DFT results

When the (11-20) face of hexagonal BiCu (#194) (8.8 Å thick film) is calculated with WC, the density of states N(E) averaged over approximately E_F ± 0.2 eV is 0.353 states/eV per atom.
We ran GGA-PBE on the point defect In_Zn (site 2 of 2) in triclinic Mg2CdZnTe4 (#1) (1 out of 4) and found that its lattice constant a is 8.801 Å, its b lattice parameter is 8.813 Å, its lattice parameter c is 9.183 Å, its average bond length at the dopant site (4 nearest neighbors) is 2.993 Å and its relative change in volume per atom is 2.224 %.
When orthorhombic ZrGeSi (#22) is calculated with r²SCAN, the lattice constant a is 5.176 Å, the b lattice parameter is 8.849 Å, the lattice parameter c is 9.077 Å, the ρ_calc is 6.133 g/cm^3, the average nearest-neighbor distance is 2.694 Å and the average distance d_avg from Zr to the 10 nearest atoms is 2.879 Å.
When the point defect Vac_Ta^0 (4-fold site) in orthorhombic Ta5Si3 (#69) (32-atom supercell, Si-rich conditions) is calculated with TPSS (remark: doubtful: it includes the strain energy of another functional's geometry), the formation energy E_f is 1.88 eV.
We ran HSE on the (100) surface of LaSi2TaO8 (I-4m2) (3.4 Å film) and found that its E_vac − E_VBM is 7.74 eV.
We ran PW91 on a (010)-cut slab of PbCO3 (approx. thickness 8 Å, S instead of the outermost O) and found that its calculated direct band gap is 2.190 eV.
When orthorhombic TaMoCo6 (#38) is calculated with GGA-PBE (remark: doubtful: the average over energy may be far from the value at the Fermi level itself, and can even change the other way), the density of states N(E) averaged over approximately E_F ± 0.4 eV is 0.946 states/eV per atom.
We ran PET-MAD-S 1.6 (machine-learned potential) on In3PSb2 (P3m1) and found that its bulk modulus is 48 GPa.
When the (110) face of orthorhombic Ga3P2As (#36) (7.6 Å thick film) is calculated with GGA-PBEsol, the E_vac − E_CBM is 3.80 eV.
We ran GGA-PBEsol on the (010) face of orthorhombic W2GeSi3 (#65) (11.9 Å thick film) and found that its density of states N(E) averaged over approximately E_F ± 0.2 eV is 0.501 states/eV per atom.
We ran LDA on a 2D sheet of monoclinic BiInSb2Te6 (#8) (layer count 2) and found that its calculated VBM–CBM gap is 0.28 eV.
Measurements on Co (Fm-3m) find a mean surface energy of 2.282 J/m² (high temperature, near melting point). When the (110) face of fcc Co (12.4 Å thick film) is calculated with GGA-PBE, the surface energy σ is 2.45 J/m^2.
We ran GGA-PBEsol on the (111) face of cuprite-type Ag2O (10.9 Å thick film) and found that its surface energy σ is 0.60 J/m^2.
We ran GGA-PBEsol on the (010) surface of ZrTiO4 (P2/c) (11.0 Å film) and found that its E_vac − E_VBM is 5.82 eV.
When the (111) face of K2PtCl6-type Rb2WCl6 (5.7 Å thick film) is calculated with GGA-PBEsol, the electron work function is 3.95 eV.
When Na7LiB4O10 (P1) is calculated with GGA-PBE, the mixing enthalpy with respect to C2/c Na4B2O5 and C2/c Li4B2O5 is 11.56 meV/atom.
We ran GGA-PBEsol on the point defect Cu_Pt in cubic Mg3Pt2Al (#227) (1 out of 8) and found that its lattice constant a is 11.77 Å, its average bond length at the dopant site (12 nearest neighbors) is 2.789 Å and its relative change in volume per atom is -0.272 %.
When the point defect Ge_Si^0 (site 4 of 4) in monoclinic Pt2GeSi (#6) (pure-element reservoirs, 32-atom supercell) is calculated with r²SCAN, the formation energy E_f is 0.45 eV.
We ran GGA-PBEsol on the (111) face of L12 Pd3Fe (#221) (6.6 Å thick film) and found that its average nearest-neighbor distance is 2.646 Å, its slab thickness d between the centres of the outermost atoms is 4.408 Å and its shortest interatomic distance is 2.615 Å.
We ran r²SCAN on the point defect Vac_S^0 (site 3 of 4) in trigonal Mg8S4Se3Te (#156) (periodic cell with 48 atoms) and found that its calculated maximum gap around the Fermi energy is 1.951 eV and its calculated HOMO-LUMO gap is 1.951 eV.
We ran GGA-PBE on a (10-10) film of Pt2Al3 (about 11 Å thick, with Ga for the outermost Al) and found that its electron work function is 4.74 eV.
When the (110) face of inverse Heusler Mn2RuSi (8.1 Å thick film) is calculated with GGA-PBEsol (remark: doubtful), the surface energy σ is 2.88 J/m^2.
We ran r²SCAN on the point defect Li_i^0 in B1 ScN (32-atom supercell, N-rich conditions) and found that its formation energy E_f is 2.59 eV.
When a 2D sheet of MoSeTe is calculated with GGA-PBE (remark: doubtful), the E_vac − E_CBM is 4.10 eV.
When the point defect S_O (next to 6 Mg) in cubic Mg3ZnO4 (#221) (1 out of 16) is calculated with GGA-PBE, the substitution energy E_sub is 4.55 eV.
We ran PW91 on a sheet of VF4 and found that its highest spin moment of any atom is 0.963 Bohr magnetons.
Experimentally, SnSe2 (P-3m1) has a band gap of 1.0 eV (n-type). We ran PBE+D3(BJ) on a neutral Se-on-Sn antisite in 1T-SnSe2 (P-3m1) (27-atom cell) and found that its calculated maximum gap around the Fermi energy is 0.451 eV and its calculated HOMO-LUMO gap is 0.451 eV.
We ran HSE on the (11-20) surface of Sn2SSe (R-3m) (8.3 Å film) and found that its E_vac − E_CBM is 3.60 eV.
In the lab, Pd (Fm-3m) shows a plasma energy of 5.46 eV (Drude fit by eye to infrared optical constants). We ran GGA-PBEsol on face-centered cubic Pd and found that its direction-averaged Drude plasma frequency is 7.473 eV and its ρ_0λ averaged over transport directions is 4.070 10⁻¹⁶ Ω m².
We ran GGA-PBEsol on hexagonal SnC (#186) and found that its formation energy from the elements is 0.74 eV/atom.
We ran GGA-PBEsol on a 2D sheet of WSe2 and found that its calculated maximum gap around the Fermi energy is 1.517 eV and its calculated HOMO-LUMO gap is 1.517 eV.
When a sheet of HfZrS4 (C2/m) (1 layer) is calculated with LDA, the directionally averaged hole effective mass (harmonic mean) is 0.221 mₑ.